DFT results

Crystal	Symmetry	Theory	Bulk modulus [GPa]	experiment
Ga5Rh2Sr	Immm	r²SCAN	77	-
Pt8In2As	P4/mmm	r²SCAN	213	-
AlRh3Fe2	Cmmm	r²SCAN	213	-
Sc4MgRhGa2	R-3m	r²SCAN	85	-
Zn2La3Ge4	C2/m	r²SCAN	72	-
In8PdY2	P4/mmm	r²SCAN	67	-
Ir2O2F3	C2/c	r²SCAN	144	-
IrAg2F8	C2/m	r2SCAN+rVV10	38	-
Rh14Sr5B10	Fmmm	r²SCAN	183	-
PtNb6Sb	Pm-3	r²SCAN	184	-
HfB	Cmcm	r²SCAN	203	-
Ti4CrC5	R-3m	r²SCAN	262	-
RuNb3Hf2	P63/mmc	r²SCAN	173	-
Au4SrSb	F-43m	r²SCAN	95	-
Pb3Li14Rb2O14	Immm	r²SCAN	80	-
AlGa2Ir2FeTi3	Amm2	r²SCAN	177	-
gaspéite (nickel carbonate)	-	r2SCAN+U	146	bulk modulus 131 GPa (calcite structure, powder, 300 K, high-pressure energy-dispersive XRD)
sodium tetraselenide	I-42d	r2SCAN+rVV10	23	-
Ca2BaF7	C2/m	r²SCAN	66	-
Pt3MoSi4	Pnma	r²SCAN	204	-
Au4Pt	I4/m	r²SCAN	175	-
GaNi2Y2	Immm	r²SCAN	99	-
CuPd6Y	P4/mmm	r²SCAN	153	-
CuEuSF	P4/nmm	r²SCAN	77	-